Within GGA-PBEsol, InGaAsBi [P3m1] is found to have an arithmetic mean of the Voigt and Reuss shear moduli of 22.41 GPa, a VRH Young's modulus of 58.15 GPa, a single-crystal elastic constant C11 of 80.08 GPa, a single-crystal elastic constant C12 of 37.00 GPa, a single-crystal elastic constant C13 of 24.47 GPa and a single-crystal elastic constant C33 of 99.07 GPa.

PbHg4S5 [Imm2] was studied in MACE-MPA-0 (machine-learned potential), where its arithmetic mean of the Voigt and Reuss shear moduli equals 5.28 GPa, its VRH Young's modulus equals 15.18 GPa, its ν_VRH equals 0.438, its polycrystalline longitudinal elastic wave velocity vl equals 2.650 km s⁻¹, its polycrystalline shear wave velocity equals 0.883 km s⁻¹ and its Debye temperature from elastic constants equals 97.71 K.

Within SevenNet-l3i5 (machine-learned potential), BaSr3S4 [P4/mmm] is found to have an arithmetic mean of the Voigt and Reuss shear moduli of 23.98 GPa, a VRH Young's modulus of 61.18 GPa, a single-crystal elastic constant C11 of 75.34 GPa, a single-crystal elastic constant C12 of 38.57 GPa, a single-crystal elastic constant C13 of 21.95 GPa and a single-crystal elastic constant C33 of 92.93 GPa.

IrCuGa4 [I422] was studied in PET-OMat-S (machine-learned potential), where its arithmetic mean of the Voigt and Reuss shear moduli equals 25.64 GPa, its VRH Young's modulus equals 71.41 GPa, its single-crystal elastic constant C11 equals 139.4 GPa, its single-crystal elastic constant C12 equals 109.7 GPa, its single-crystal elastic constant C13 equals 79.11 GPa and its single-crystal elastic constant C33 equals 182.1 GPa.

Within PET-OMat-S (machine-learned potential), ZrAu4 [I4/m] is found to have an arithmetic mean of the Voigt and Reuss shear moduli of 37.12 GPa, a VRH Young's modulus of 102.4 GPa, a single-crystal elastic constant C11 of 172.9 GPa, a single-crystal elastic constant C12 of 125.1 GPa, a single-crystal elastic constant C13 of 125.8 GPa and a single-crystal elastic constant C33 of 176.3 GPa.

Within PET-OMAD-S (machine-learned potential), RbCdYBr6 [P312] is found to have an arithmetic mean of the Voigt and Reuss shear moduli of 4.02 GPa, a VRH Young's modulus of 10.74 GPa, a single-crystal elastic constant C11 of 25.24 GPa, a single-crystal elastic constant C12 of 12.79 GPa, a single-crystal elastic constant C13 of 9.90 GPa and a single-crystal elastic constant C33 of 8.38 GPa.

Within MACE-MPA-0 (machine-learned potential), RbKAuAs [Amm2] is found to have an arithmetic mean of the Voigt and Reuss shear moduli of 7.61 GPa, a VRH Young's modulus of 20.36 GPa, a total energy with respect to the P21/m structure of 3.14 meV atom⁻¹, a ν_VRH of 0.338, a polycrystalline longitudinal elastic wave velocity vl of 2.469 km s⁻¹ and a polycrystalline shear wave velocity of 1.223 km s⁻¹.

Y2NS [R3m] was studied in PET-OMat-S (machine-learned potential), where its arithmetic mean of the Voigt and Reuss shear moduli equals 69.76 GPa, its VRH Young's modulus equals 172.1 GPa, its single-crystal elastic constant C11 equals 190.2 GPa, its single-crystal elastic constant C12 equals 64.57 GPa, its single-crystal elastic constant C13 equals 55.98 GPa and its single-crystal elastic constant C33 equals 238.2 GPa.

Na3Ag3Sb2 [R-3m] was studied in GGA-PBEsol, where its arithmetic mean of the Voigt and Reuss shear moduli equals 14.12 GPa, its VRH Young's modulus equals 36.60 GPa, its single-crystal elastic constant C11 equals 60.09 GPa, its single-crystal elastic constant C12 equals 19.34 GPa, its single-crystal elastic constant C13 equals 15.66 GPa and its single-crystal elastic constant C33 equals 49.28 GPa.

Within PET-OMAD-S (machine-learned potential), CoSn2 [Fm-3m] is found to have an arithmetic mean of the Voigt and Reuss shear moduli of 47.51 GPa, a VRH Young's modulus of 123.3 GPa, a single-crystal elastic constant C11 of 183.8 GPa, a single-crystal elastic constant C12 of 60.81 GPa, a single-crystal elastic constant C44 of 39.96 GPa and a highest Γ-point phonon frequency of the simulation cell of 205.4 cm^-1.

Within PET-OMat-S (machine-learned potential), ScIr2In [P4/mmm] is found to have an arithmetic mean of the Voigt and Reuss shear moduli of 71.12 GPa, a VRH Young's modulus of 187.8 GPa, a single-crystal elastic constant C11 of 240.9 GPa, a single-crystal elastic constant C12 of 123.9 GPa, a single-crystal elastic constant C13 of 150.9 GPa and a single-crystal elastic constant C33 of 232.3 GPa.

Within PET-OMat-S (machine-learned potential), Pd2AuIn2 [P3m1] is found to have an arithmetic mean of the Voigt and Reuss shear moduli of 21.66 GPa, a VRH Young's modulus of 60.29 GPa, a single-crystal elastic constant C11 of 121.7 GPa, a single-crystal elastic constant C12 of 78.98 GPa, a single-crystal elastic constant C13 of 67.52 GPa and a single-crystal elastic constant C33 of 171.6 GPa.

Within MACE-MPA-0 (machine-learned potential), Rb2SrSe2O8 [R-3m] is found to have an arithmetic mean of the Voigt and Reuss shear moduli of 9.69 GPa, a VRH Young's modulus of 26.36 GPa, a single-crystal elastic constant C11 of 42.82 GPa, a single-crystal elastic constant C12 of 33.38 GPa, a single-crystal elastic constant C13 of 18.62 GPa and a single-crystal elastic constant C33 of 54.85 GPa.

Within SevenNet-0 (machine-learned potential), VAg3Au [Cmcm] (remark: not the ground state) is found to have an arithmetic mean of the Voigt and Reuss shear moduli of 29.27 GPa, a VRH Young's modulus of 81.16 GPa, a highest Γ-point phonon frequency of the simulation cell of 200.8 cm^-1, a mixing enthalpy with respect to I4/mmm VAu4 and I4/mmm VAg4 of 22.30 meV atom⁻¹, a ν_VRH of 0.386 and a polycrystalline longitudinal elastic wave velocity vl of 3.767 km s⁻¹.

Zn5CdS2Se4 [P1] was studied in Stillinger-Weber (force field), where its arithmetic mean of the Voigt and Reuss shear moduli equals 33.03 GPa, its VRH Young's modulus equals 86.06 GPa, its ν_VRH equals 0.303, its polycrystalline longitudinal elastic wave velocity vl equals 4.827 km s⁻¹, its polycrystalline shear wave velocity equals 2.568 km s⁻¹ and its Debye temperature from elastic constants equals 302.0 K.

Within GGA-PBEsol, SnTe [R3m] is found to have an arithmetic mean of the Voigt and Reuss shear moduli of 29.99 GPa, a VRH Young's modulus of 73.60 GPa, a ΔE relative to the B1 phase of 0.020 meV atom⁻¹, a ν_VRH of 0.227, a polycrystalline longitudinal elastic wave velocity vl of 3.596 km s⁻¹ and a polycrystalline shear wave velocity of 2.137 km s⁻¹. Measurements on SnTe (Fm-3m) find a shear modulus of 20.8 GPa (isotropic average of measured elastic constants), a Young's modulus of 51.2 GPa (ultrasonic pulse echo), a Poisson's ratio of 0.267 (isotropic average of measured elastic constants), a longitudinal speed of sound of 3.23 km/s (298 K) and a transverse speed of sound of 1838 m/s.

CoCuPd8 [Cmmm] was studied in EAM (force field), where its arithmetic mean of the Voigt and Reuss shear moduli equals 51.77 GPa, its VRH Young's modulus equals 142.1 GPa, its ν_VRH equals 0.372, its polycrystalline longitudinal elastic wave velocity vl equals 4.720 km s⁻¹, its polycrystalline shear wave velocity equals 2.130 km s⁻¹ and its Debye temperature from elastic constants equals 295.5 K.

CdCo3O4 [R3m] was studied in PET-OMat-S (machine-learned potential) (remark: not the ground state), where its arithmetic mean of the Voigt and Reuss shear moduli equals 24.41 GPa, its VRH Young's modulus equals 68.35 GPa, its single-crystal elastic constant C11 equals 151.8 GPa, its single-crystal elastic constant C12 equals 95.07 GPa, its single-crystal elastic constant C13 equals 85.53 GPa and its single-crystal elastic constant C33 equals 189.5 GPa.

Ta5NbN6 [I4/mmm] was studied in PET-OMAD-S (machine-learned potential), where its arithmetic mean of the Voigt and Reuss shear moduli equals 167.8 GPa, its VRH Young's modulus equals 421.5 GPa, its highest Γ-point phonon frequency of the simulation cell equals 723.7 cm^-1, its ν_VRH equals 0.256, its polycrystalline longitudinal elastic wave velocity vl equals 6.515 km s⁻¹ and its polycrystalline shear wave velocity equals 3.732 km s⁻¹.

BeZnS2 [P-4m2] was studied in PET-OMat-S (machine-learned potential), where its arithmetic mean of the Voigt and Reuss shear moduli equals 45.45 GPa, its VRH Young's modulus equals 114.6 GPa, its single-crystal elastic constant C11 equals 146.7 GPa, its single-crystal elastic constant C12 equals 30.16 GPa, its single-crystal elastic constant C13 equals 60.01 GPa and its single-crystal elastic constant C33 equals 125.1 GPa.

In4PBiSb2 [R3m] was studied in PET-OMAD-S (machine-learned potential), where its arithmetic mean of the Voigt and Reuss shear moduli equals 19.47 GPa, its VRH Young's modulus equals 50.68 GPa, its single-crystal elastic constant C11 equals 70.20 GPa, its single-crystal elastic constant C12 equals 27.67 GPa, its single-crystal elastic constant C13 equals 26.10 GPa and its single-crystal elastic constant C33 equals 82.98 GPa.

Within SevenNet-0 (machine-learned potential), CuInSiTe4 [I-4] is found to have an arithmetic mean of the Voigt and Reuss shear moduli of 8.71 GPa, a VRH Young's modulus of 23.45 GPa, a single-crystal elastic constant C11 of 31.15 GPa, a single-crystal elastic constant C12 of 20.31 GPa, a single-crystal elastic constant C13 of 22.98 GPa and a single-crystal elastic constant C33 of 36.47 GPa.

Within MACE-MPA-0 (machine-learned potential), PbAl2ZrO6 [P-3m1] is found to have an arithmetic mean of the Voigt and Reuss shear moduli of 49.82 GPa, a VRH Young's modulus of 133.1 GPa, a single-crystal elastic constant C11 of 159.3 GPa, a single-crystal elastic constant C12 of 97.83 GPa, a single-crystal elastic constant C13 of 123.1 GPa and a single-crystal elastic constant C33 of 266.3 GPa.

Within PET-MAD-S 1.6 (machine-learned potential), Al2Ga4PAs5 [Pmm2] is found to have an arithmetic mean of the Voigt and Reuss shear moduli of 41.43 GPa, a VRH Young's modulus of 103.4 GPa, a highest Γ-point phonon frequency of the simulation cell of 399.4 cm^-1, a ν_VRH of 0.247, an empirical Vickers hardness estimate of 6.256 GPa and a polycrystalline longitudinal elastic wave velocity vl of 5.204 km s⁻¹.